DFT results

At the DFT (r2SCAN) level, InN₂Sc [P4/mmm] shows a crystallographic density Dx of 6.471 g/cm³, a mean distance to the closest neighbouring atom of 2.285 angstrom, an average distance between Sc and its 6 nearest neighbours of 2.292 angstrom and an average distance between In and its 6 nearest neighbours of 2.292 angstrom.

According to DFT-LDA, the dihafnium silicide (100) surface [I4/mcm] (t_film = 12.9 Å) has a density of states within about 0.2 eV of the Fermi energy of 0.640 states/eV per atom.

According to PBE+D3, As_S (site 2 of 3) in α-aluminum sulfide (site fraction 1/18) has a calculated largest energy gap near the Fermi level of 1.435 eV and a calculated E_LUMO − E_HOMO of 0.580 eV. Experiment gives undoped Al2S3 (α, P61) a band gap of 4.1 eV (300 K).

At the DFT (PBE) level, C₂GeSi₂Sn [P3m1] shows a lattice parameter a of 3.523 angstrom and a lattice parameter c of 8.818 angstrom.

According to hybrid DFT (HSE06), Sn_Bi in BiNa₃O₄ [P2/c] (site fraction 1/4) has a calculated largest energy gap near the Fermi level of 1.812 eV, a calculated E_LUMO − E_HOMO of 1.675 eV, a net spin magnetic moment per cell of 1 μ_B and a maximum atom-resolved spin moment of 0.424 μ_B. Measurements on undoped BiNa3O4 (monoclinic, P2/c) find a band gap of 2.61 eV (powder).

At the optB86b-vdW level, a (100)-oriented slab of AlCu₃In₂O₆ (slab thickness of about 14 Å, indexed in the ordered cell, O atoms nearest the surface replaced with Se) shows a calculated E_gap of 0.0 eV.

According to DFT (PBE), a nanosheet of AgP₂Se₆V [C2] (1-layer slab) has a valence band maximum below the vacuum level of 4.9 eV.

According to rigid-ion Morse (force field), BaO₆SnSrZr [I4/mmm] has a volume per atom of 14 Å³ per atom.

At the DFT (PBE) level, YLuV2O8 [I-4m2] shows an elastic constant C13 of 85.11 GPa, an elastic constant C33 of 297.4 GPa and an elastic constant C44 of 45.18 GPa.

At the PBE0@PBE level, neutral Teᵢ in Mo₃Se₄Te₄W [Imm2] (24-atom host supercell) shows a calculated largest energy gap near the Fermi level of 1.373 eV and a calculated E_LUMO − E_HOMO of 1.373 eV.

According to DFT (r2SCAN), Ga substituting for Al in B2 NiAl [Pm-3m] (12.5% Ga) has a lattice parameter a of 2.863 angstrom, a mean distance between the dopant and its 8 nearest neighbours of 2.484 angstrom and a volume change per atom of 0.240 %.

At the DFT (PBEsol) level, neutral As_Mg in As₂MgP₄Zn₂ [P4̄2m] (vs. pure elements, 36 atoms/cell) (remark: doubtful: it includes the strain energy of another functional's geometry) shows a formation energy E_f of 1.7 eV.

At the rev-vdW-DF2 level, Cd₂PbSe₆Zn₃ [Cm] (remark: doubtful: it includes the strain energy of another functional's geometry) shows a formation energy per atom of -0.5 eV/atom.

According to DFT (PBE), zincblende GeSi has a shear modulus (VRH average) of 54.44 GPa, a Young's modulus (Voigt–Reuss–Hill average) of 130.2 GPa, a ΔH_mix from the Fd3̄m end members Ge and Si of 29.47 meV per atom, a νH of 0.196, an aggregate compressional wave velocity VP of 6.220 km s⁻¹ and a transverse elastic wave velocity in the polycrystal of 3.824 km s⁻¹.

According to DFT (PBE), the AsCeS (100) surface [P4/nmm] (t_film = 5.9 Å) has an E_vac − EF of 3.9 eV.

At the DFT (r2SCAN) level, CsRbF2 [P4/mmm] shows a calculated E_gap of 5.9 eV.

At the DFT (PBEsol) level, the manganese (001) surface [Fm3̄m] (t_film = 14.0 Å) (remark: doubtful) shows a surface energy per unit area of 4.1 J m⁻².

According to DFT (PBEsol), neutral v_Al in AgAlCo [I4mm] (27-atom host supercell) has an average outward displacement of the defect's nearest neighbors of -0.351 angstrom and a largest host-atom relaxation distance of 0.372 angstrom.

At the DFT-LDA level, Sb_Sn (next to 2 Ge and 2 Sn) in Ge₇Sn₃ [Cm] (11.1% Sb-doped) shows a density of states within about 0.4 eV of the Fermi energy of 0.115 states/eV per atom.

According to LAK, a nanosheet of MoS₄W [C2/m] (1-layer slab) has an E_vac − E_CBM of 4.1 eV.

At the DFT (r2SCAN) level, the tetragonal strontium titanate (100) surface (t_film = 5.6 Å) shows an E_vac − E_CBM of 2.2 eV. Experimentally, SrTiO3 (perovskite, Pm-3m) has an electron affinity of 4.1 eV (single crystal).

According to DFT-LDA, GeSi4 [C2/m] has a calculated lowest direct bandgap of 0.901 eV.

At the DFT-LDA level, neutral v_Bi (next to 3 Bi and 3 Se) in laitakarite (Bi₄Se₃) (28-atom cell, Se-rich growth conditions) shows a formation energy E_f of 1.2 eV.

According to DFT (PBE), a neutral Al vacancy in ScAlN2 [P-4m2] (32-atom cell) has an average outward displacement of the defect's nearest neighbors of 0.444 angstrom and a largest host-atom relaxation distance of 0.450 angstrom.

According to vdW-DF-cx, Ge₂PdPt [Pmn2₁] has a calculated E_gap of 0.0 eV.

At the DFT (PBEsol) level, AlAsIn₃Sb₃ [R3m] shows a lattice parameter a of 4.034 angstrom and a lattice parameter c of 42.75 angstrom.

At the PBE+D3(BJ) level, GaSbSe₂Te [R3m] shows a lattice parameter a of 3.967 angstrom, a lattice parameter c of 27.83 angstrom, a crystallographic density Dx of 6.264 g/cm³, a mean distance to the closest neighbouring atom of 2.733 angstrom and an average interlayer spacing of 9.278 angstrom.

According to r²SCAN+SOC, InN₅Sc₄ [C2/m] (remark: doubtful: it includes the strain energy of another functional's geometry) has a formation energy per atom of -1.7 eV/atom.

At the DFT (r2SCAN) level, a neutral Pb vacancy (next to 4 Ge) in Pb3Ge2Si [P3m1] (24-atom cell) shows a density of states within about 0.4 eV of the Fermi energy of 0.280 states/eV per atom.

According to DFT (PBEsol), the (010) surface of TiIrO4 [P21/c] (9.2 Å film) has a surface energy per unit area of 1.5 J m⁻².

According to DFT-LDA, a sheet of MoSSe [Pnma] (3 layers) has a valence band maximum below the vacuum level of 5.4 eV.

According to DFT (r2SCAN), As₅In₆Sb [P3m1] has a formation energy per atom of -0.3 eV/atom.